compound; symmetry; system; theory; remark; result; measured
tetragonal Li2TaPO6; #83; -; DFT-PBE; -; "elastic tensor component C33 422.4 GPa; elastic tensor component C44 106.2 GPa"; -
monoclinic TiSiO4; #5; +1.5% uniaxial strain along [001]; rigid-ion Morse (force field); -; V/N 18.6 Å³ per atom; -
trigonal MgZn2S3; #156; -; HSE06@PBE; -; computed lowest direct band-gap energy E_dir 3.526 eV; -
trigonal GeSi3O8; #150; -; DFT-PBEsol; -; "mass per unit volume 2.414 g/cm^3; mean NN distance 1.640 Å; unit-cell edge length a 5.082 Å; lattice constant c 17.52 Å"; -
rhombohedral Cd4Zn3SeTe6; #160; -; PET-MAD-S 1.6 (machine-learned potential); -; softest optical mode frequency at q = 0 (negative if unstable) 18.02 cm^-1; -
orthorhombic Al2AsSb; #21; -; DFT-PBEsol; -; largest Sb–ligand distance in the first coordination shell 2.660 Å; -
HoNi4Si2; Pnnm; -; DFT-PBE; -; V/N 13.5 Å³ per atom; -
tetragonal ScGaN2; #123; +1.6% uniaxial strain along [110], other dimensions held; DFT-r2SCAN; -; computed band gap 0.00 eV; -
trigonal Ga4PAs2Sb; #156; -; DFT (LDA); -; ΔH_f -0.25 eV per atom; -
AlN; Fm-3m; -1.5% biaxial strain in the (110) plane; MEAM (force field); without LO-TO splitting; highest-frequency Γ mode without LO–TO splitting 532 cm^-1; AlN (F-43m): highest zone-centre phonon = 646 cm⁻¹ (film, infrared spectroscopic ellipsometry)
Ni2GeSi; Pmc21; -0.5% uniaxial strain along [010]; DFT-PBEsol; -; "average DOS within approximately ±0.2 eV of the Fermi level 0.272 states/eV per atom; E(ε) − E(0) 0.131 meV per atom; uniaxial stress (+ tensile, − compressive) -0.602 GPa"; -
orthorhombic Pb4Zr2Sb2O13; #44; at 9 GPa; DFT-PBE; doubtful; directional harmonic mean hole mass ⟨1/m_h*⟩⁻¹ 0.861 mₑ; -
HfTiO4; I41/a; -; DFT (LDA); -; ΔH_f -3.72 eV per atom; HfTiO4 (orthorhombic alpha-PbO2 type, disordered, Pbcn): formation enthalpy = -2034 kJ/mol (powder, 298 K, oxide-melt solution calorimetry with tabulated oxide enthalpies)
GdYBr6; -; freestanding sheet; DFT-HSE06; -; electron affinity χ 3.07 eV; -
orthorhombic MgAgP; #62; -; DFT-PBE; -; V/N 17.7 Å³ per atom; -
h-BN; #194; -3% biaxial strain in the (0001) plane; DFT (LDA); -; "E(ε) − E(0) 62.92 meV per atom; mean in-plane normal stress in the tension-positive convention -40.61 GPa"; -